r2SCAN meta-GGA predicts that Co5Ge2Si3 (P4/mmm) has a theoretical VBM–CBM gap of 0.00 eV. r2SCAN+D3(BJ) predicts that an ultrathin sheet of NbW₂S₆ has a work function Φ of 5.94 eV. r2SCAN meta-GGA predicts that a neutral Vac_{Ba} center (6-fold site) in Ba₃Mn₂O₈ (R3̄m) (26-atom cell, from the pure elements) (remark: doubtful: two programs disagree under PBEsol) has an energy of formation of 8.42 eV. DFT-LDA predicts that a (001) thin film of MoGe₂ (about 12 Å thick, with Si for the outermost Ge) has a work function Φ of 4.59 eV. GW (G₀W₀@PBE) predicts that NaInTe2 (I4/mcm) has a theoretical VBM–CBM gap of 1.19 eV. PBE+D3(BJ) gives a neutral Ta_{W} center in TaWS₄ (P6̄m2) (24-atom cell) (remark: doubtful) a density of states N(E) averaged over approximately E_F ± 0.4 eV of 0.438 states/eV per atom. PW91 gives a Sb_{P} center in SrCo₂P₂ (I4/mmm) (25% Sb) a density of states N(E) averaged over approximately E_F ± 0.4 eV of 0.696 states/eV per atom, a DOS spin polarization near E_F of 17.35 %, a cell spin magnetic moment of 1.708 μ_B and a largest single-site spin moment (m_max) of 0.416 μ_B. PBE+D3(BJ) predicts that a neutral Vac_{S} center (next to 3 Mo) in ordered W₀.₅Mo₀.₅S₂ (P6̄m2) (under +2% of biaxial strain in the (0001) plane, 24-atom cell, from the pure elements) has an energy of formation of 3.53 eV. DFT-LDA gives a (100) slab of Mn₂CuSn (Ama2) (6.4 Å film) a work function Φ of 4.56 eV. Measurements on bulk HfO2 (monoclinic, P21/c) find a smallest direct gap of 5.61 eV (powder, 300 K, diffuse reflectance). HSEsol gives a (100) slab of HfO₂ (Pca2₁) (5.2 Å film) (remark: doubtful: the cells may differ in a second way, such as a distortion that only some of them made, so their differences needn't come from the stated change) a theoretical minimum direct energy gap of 5.572 eV. HSEsol predicts that In4ScAlN6 (Cm) has a theoretical VBM–CBM gap of 1.62 eV. rev-vdW-DF2 gives a sheet of InGaS2 (R3m) (1 layer) a harmonic mean of the directional hole effective masses of 3.349 m0. PBE+D3(BJ) gives an As_{S} center (next to 3 Ta) in TaMoS₂Se₂ (P3m1) (1 in 8) a density of states N(E) averaged over approximately E_F ± 0.4 eV of 0.374 states/eV per atom. DFT (PBE) gives a (112̄0) slab of ordered InP₀.₅As₀.₅ (R3m) (4.3 Å film) a VBM depth below vacuum of 5.25 eV. DFT (PBEsol) predicts that a (001) slab of CoPt (C2/m) (13.3 Å film) has a γ_surf of 2.36 J m⁻². DFT (PBEsol) gives a (112̄0) slab of CdAs₂O₆ (P3̄1m) (9.8 Å film) an electron affinity (EA) of 6.17 eV.